CuAu-ordered Ga0.5In0.5P [No. 115], Si_{In} defect, 25% Si | DFT (PBEsol) | lattice parameter a 3.933 angstrom | cell parameter along the c axis 5.662 angstrom | average distance from the impurity site to the 4 nearest atoms 2.339 angstrom | change in average atomic volume -3.242 %
ordered In0.5Ga0.5P0.75As0.25 [No. 6], Cd_{Ga} defect (site 1 of 2), 25% Cd | DFT (PBEsol) | lattice parameter a 6.700 angstrom | b-axis length 4.019 angstrom | cell parameter along the c axis 7.071 angstrom | average distance from the impurity site to the 4 nearest atoms 2.519 angstrom | change in average atomic volume 2.420 %
ordered Mg0.5Zn0.5Se [No. 8] | DFT (PBEsol) | lattice parameter a 15.10 angstrom | b-axis length 4.087 angstrom | cell parameter along the c axis 7.111 angstrom | cell angle beta (conventional cell) 117.8 deg
SiGe [Amm2], Al substituting for Si (next to 4 Ge), under -1.2% of biaxial strain in the (100) plane ({110} on the underlying cubic axes), 12.5% Al | DFT (PBE) | lattice parameter a 4.029 angstrom | b-axis length 7.839 angstrom | cell parameter along the c axis 11.08 angstrom | average distance from the impurity site to the 4 nearest atoms 2.439 angstrom | change in average atomic volume 0.813 %
ordered GaP0.4As0.2Sb0.4 [No. 160], Zn_{Ga} defect (next to 1 As and 3 Sb), 20% Zn | DFT (PBEsol) | lattice parameter a 3.985 angstrom | cell parameter along the c axis 51.02 angstrom | average distance from the impurity site to the 4 nearest atoms 2.558 angstrom | change in average atomic volume -2.057 %
Ti3Al3Si2C4 [P3m1] | DFT (PBEsol) | lattice parameter a 3.042 angstrom | cell parameter along the c axis 17.63 angstrom
beta-Si3N4, B_{Si} defect, 1 in 12 | DFT (PBEsol) | lattice parameter a 7.590 angstrom | cell parameter along the c axis 2.891 angstrom | average distance from the impurity site to the 4 nearest atoms 1.605 angstrom | change in average atomic volume -2.574 %
TiSiC2 [No. 156], Ta_{Ti} defect (site 3 of 4), 1 in 12 | DFT (PBEsol) | lattice parameter a 3.205 angstrom | cell parameter along the c axis 20.93 angstrom | average distance from the impurity site to the 4 nearest atoms 2.026 angstrom | change in average atomic volume 0.504 %
AgAuNi2 [No. 12] | DFT (PBE) | lattice parameter a 8.848 angstrom | b-axis length 2.773 angstrom | cell parameter along the c axis 4.816 angstrom | density ρ 12.06 g/cm3 | average nearest-neighbor distance ⟨dNN⟩ 2.689 angstrom | cell angle beta (conventional cell) 100.3 deg
GeS2 [No. 12], Bi_{Ge} defect, 1 in 12 | r2SCAN+D3(BJ) | lattice parameter a 10.76 angstrom | b-axis length 5.960 angstrom | cell parameter along the c axis 5.854 angstrom | average distance from the impurity site to the 4 nearest atoms 2.588 angstrom | change in average atomic volume 1.514 %
SnSi5Ge6 [No. 6] | DFT (PBE) | lattice parameter a 6.978 angstrom | b-axis length 4.025 angstrom | cell parameter along the c axis 9.867 angstrom
ordered W0.5Mo0.5SeTe [No. 156], Bi_{Te} defect (site 3 of 4), 1 in 12 | rev-vdW-DF2 | lattice parameter a 3.413 angstrom | cell parameter along the c axis 27.23 angstrom | average distance from the impurity site to the 3 nearest atoms 2.903 angstrom | change in average atomic volume 0.060 %
AlRu2Ta [No. 123], Ir_{Ru} defect, 1 in 16 | DFT (PBEsol) | lattice parameter a 3.083 angstrom | cell parameter along the c axis 6.044 angstrom | average distance from the impurity site to the 14 nearest atoms 2.836 angstrom | change in average atomic volume 0.058 %
ordered Ba1.5Sr1.5PbO [No. 115], Ca_{Sr} defect (12-fold site), 8.33% Ca | DFT (PBE) | lattice parameter a 5.388 angstrom | cell parameter along the c axis 10.74 angstrom | average distance from the impurity site to the 2 nearest atoms 2.503 angstrom | change in average atomic volume -0.551 %
InGa2AlP4 [C2] | r2SCAN meta-GGA | lattice parameter a 7.869 angstrom | b-axis length 11.17 angstrom | cell parameter along the c axis 3.932 angstrom | density ρ 3.892 g/cm3 | average nearest-neighbor distance ⟨dNN⟩ 2.384 angstrom | average distance from In to its 4 nearest neighbors 2.499 angstrom
Al2W3Hf3C4 [No. 156] | DFT (PBEsol) | lattice parameter a 3.123 angstrom | cell parameter along the c axis 19.07 angstrom
NiCoMnHf [No. 216], Fe_{Co} defect, 25% Fe | DFT-LDA | lattice parameter a 5.889 angstrom | average distance from the impurity site to the 8 nearest atoms 2.548 angstrom | change in average atomic volume -0.050 %
2H-AgGaO2 [P63/mmc] | DFT (PBEsol) | lattice parameter a 2.988 angstrom | cell parameter along the c axis 12.34 angstrom
ordered YTa0.5Nb0.5O4 [No. 5] | r2SCAN meta-GGA | lattice parameter a 7.030 angstrom | b-axis length 10.98 angstrom | cell parameter along the c axis 5.076 angstrom | density ρ 6.523 g/cm3 | average nearest-neighbor distance ⟨dNN⟩ 1.959 angstrom | average distance from Y to its 8 nearest neighbors 2.361 angstrom
Mo2NbCN2 [No. 156], F_{C} defect, 1 in 4 | DFT (PBE) | lattice parameter a 2.931 angstrom | cell parameter along the c axis 8.645 angstrom | average distance from the impurity site to the 6 nearest atoms 2.326 angstrom | change in average atomic volume 1.640 %
Mo3W2Si3 [No. 15], Al_{Si} defect (next to 4 Mo, 2 Si and 4 W), 1 in 12 | r2SCAN meta-GGA | lattice parameter a 10.83 angstrom | b-axis length 9.662 angstrom | cell parameter along the c axis 4.908 angstrom | average distance from the impurity site to the 10 nearest atoms 2.589 angstrom | change in average atomic volume 0.562 %
CdZrN2 [R-3m] | DFT (PBEsol) | lattice parameter a 3.307 angstrom | cell parameter along the c axis 16.06 angstrom
TiSiO4 [F-43m], F substituting for O, 6.25% F | DFT (PBEsol) | lattice parameter a 7.956 angstrom | average distance from the impurity site to the 2 nearest atoms 1.851 angstrom | change in average atomic volume 1.833 %
ordered W0.5Mo0.5S2 [No. 187] | rev-vdW-DF2 | lattice parameter a 3.169 angstrom | cell parameter along the c axis 12.37 angstrom
CuSrP [No. 194] | r2SCAN meta-GGA | lattice parameter a 4.107 angstrom | cell parameter along the c axis 8.516 angstrom [measured: a = 4.146, c = 8.376 Å (X-ray diffraction)]
Pb3SnO4 [Pmm2] | rev-vdW-DF2 | lattice parameter a 3.985 angstrom | b-axis length 7.948 angstrom | cell parameter along the c axis 4.997 angstrom | density ρ 8.439 g/cm3 | average nearest-neighbor distance ⟨dNN⟩ 2.270 angstrom | mean interlayer distance 4.997 angstrom
beta-Ag2Te [No. 14], Bi_{Te} defect, 1 in 8 | r2SCAN meta-GGA | lattice parameter a 7.994 angstrom | b-axis length 4.500 angstrom | cell parameter along the c axis 9.086 angstrom | average distance from the impurity site to the 8 nearest atoms 2.986 angstrom | change in average atomic volume -0.164 %
TiNb2Al9 [C2/m] | DFT (PBEsol) | lattice parameter a 9.387 angstrom | b-axis length 3.817 angstrom | cell parameter along the c axis 11.47 angstrom | density ρ 4.218 g/cm3 | average nearest-neighbor distance ⟨dNN⟩ 2.696 angstrom | cell angle beta (conventional cell) 114.1 deg
ordered In0.5Ga0.5S0.5Se0.5, Pb_{In} defect in a sheet, 1 in 9 | DFT (PBE) | lattice parameter a 3.890 angstrom | thickness between the outermost atoms 5.184 angstrom | average distance from the impurity site to the 4 nearest atoms 2.754 angstrom | change in the in-plane area per atom 1.289 %
PdPtSbBi [No. 156] | DFT (PBEsol) | lattice parameter a 4.216 angstrom | cell parameter along the c axis 5.556 angstrom | density ρ 12.27 g/cm3 | average nearest-neighbor distance ⟨dNN⟩ 2.752 angstrom | closest atom–atom distance 2.715 angstrom
rammelsbergite (NiAs2) [No. 58] | r2SCAN meta-GGA | lattice parameter a 4.749 angstrom | b-axis length 5.770 angstrom | cell parameter along the c axis 3.557 angstrom | density ρ 7.106 g/cm3 | average nearest-neighbor distance ⟨dNN⟩ 2.347 angstrom | closest atom–atom distance 2.347 angstrom [measured: a = 4.758, b = 5.795, c = 3.544 Å (diffraction, on the paper's own axes), density 7.1 g/cm³ (rammelsbergite, specific gravity of natural mineral, ±0.1)]
Zn3GeO4 [No. 160] | DFT (PBE) | lattice parameter a 3.392 angstrom | cell parameter along the c axis 30.82 angstrom | density ρ 5.398 g/cm3 | average nearest-neighbor distance ⟨dNN⟩ 2.002 angstrom | closest atom–atom distance 1.983 angstrom